When TiSi₂GeO₈ [P1̄] is calculated with PBE0, the theoretical direct gap Eg,dir is 4.267 eV. When PbAl₂TiO₆ [I4̄2m] (at 15 GPa) is calculated with GGA-PBE, the theoretical bandgap energy is 0.7 eV. We ran GGA-PBEsol on ordered In₀.₅Ga₀.₅N [Cm] (-1% axial strain in the [010] direction) (remark: doubtful: the gap is so narrow that the bands may be inverted) and found that its direction-averaged hole mass mh (harmonic mean) is 0.147 m_e. When YScO₃ [P3m1] is calculated with LAK, the direction-averaged hole mass mh (harmonic mean) is 0.973 m_e. When Ga2AlB2N5 [Imm2] is calculated with rVV10, the Voigt–Reuss–Hill shear modulus is 142.6 GPa and the Young's modulus (Voigt–Reuss–Hill average) is 352.7 GPa. When Cs₂Ni₃P₂I₂ [Fmm2] is calculated with GGA-PBEsol, the longest Cs bond length in the first coordination shell is 3.893 Å. We ran GGA-PBEsol on In₆PN₅ [P31m] (remark: without LO-TO splitting) and found that its highest optical phonon frequency at Γ is 556 cm⁻¹. When NaNi₄Sb₁₂ [Im3̄] is calculated with r2SCAN meta-GGA, the theoretical density is 7.229 g/cm³, the mean distance to the closest neighbouring atom is 2.638 Å, the a is 9.243 Å and the mean distance between the nickel site and the 6 closest atoms is 2.587 Å. We ran GGA-PBE on GeSi2N4 [Pm] and found that its formation energy is -0.7 eV/atom. When Hf2GeNbO8 [Pmm2] is calculated with PET-OMat-S (machine-learned potential), the cell volume per atom is 11 Å³/atom. When LaYGeI₂ [R3m] is calculated with PBE+D3(BJ), the a is 4.308 Å, the length of lattice vector c is 31.73 Å, the theoretical density is 5.413 g/cm³, the mean distance to the closest neighbouring atom is 3.056 Å, the minimum first-shell coordination distance d_min of La is 3.007 Å and the longest La bond length in the first coordination shell is 3.274 Å. We ran GGA-PBEsol on ordered SnSe₀.₅Te₀.₅ [R3̄m] (at 1.5 GPa) and found that its volumetric strain is -2.742 %. We ran r2SCAN meta-GGA on Be2Si [Fm-3m] (-0.5% biaxial strain in the (001) plane) and found that its cell volume per atom is 12 Å³/atom. When BaSb₂ [Cmmm] is calculated with DFT-LDA, the density of states N(E) averaged over approximately EF ± 0.2 eV is 0.550 states/eV per atom and the Fermi velocity averaged over the Fermi surface is 4.576 10⁵ m/s. When V₂Sn₃S₈Se₂ [P3m1] (ε_biax = +3% in the (0001) plane) is calculated with GGA-PBEsol, the theoretical bandgap energy is 0.0 eV. We ran GGA-PBE on Cr4Nb2Ge5 [Ibam] and found that its formation energy is -0.2 eV/atom. When In2Si2O7 [C2/m] (+1.5% biaxial strain in the (100) plane) is calculated with PBE+D3(BJ), the conduction-band effective mass is 0.33 m_e. We ran GGA-PBE on rock-salt InP (remark: without LO-TO splitting) and found that its highest optical phonon frequency at Γ is 144 cm⁻¹. When InP (zinc blende, F-43m) is measured, the highest zone-centre phonon is 302 cm⁻¹ (confocal micro-Raman). We ran MACE-MPA-0 (machine-learned potential) on ordered Ge₀.₅Si₀.₅O₂ [P1] (ordering with P1 symmetry, 50% of pairs unlike) and found that its energy relative to the C2 ordering with 75% unlike pairs is -5.905 meV atom⁻¹. When Pb₂SnCd₂Te₅ [R3m] is calculated with GGA-PBEsol, the cell volume per atom is 30 Å³/atom. We ran GGA-PBEsol on wurtzite ZnO [P63mc] (+0.75% uniaxial strain along [11-20]) (remark: without LO-TO splitting) and found that its highest optical phonon frequency at Γ is 528 cm⁻¹. Experimentally, unstrained ZnO (P63mc) has a highest zone-centre phonon of 551.7 cm⁻¹ (single crystal, 10 K, inelastic neutron scattering). When GaAl2P2As [Imm2] is calculated with r2SCAN+D3(BJ), the theoretical direct gap Eg,dir is 1.924 eV. When BN [P-6m2] is calculated with DFT-LDA, the theoretical direct gap Eg,dir is 4.263 eV. Experimentally, BN (hexagonal (h-BN), P63/mmc) has a smallest direct gap of 6.45 eV (film, doped, 300 K, photocurrent excitation spectroscopy). We ran GGA-PBE on InTe [Fm-3m] (-1% biaxial strain in the (001) plane) (remark: without LO-TO splitting) and found that its highest optical phonon frequency at Γ is 88 cm⁻¹.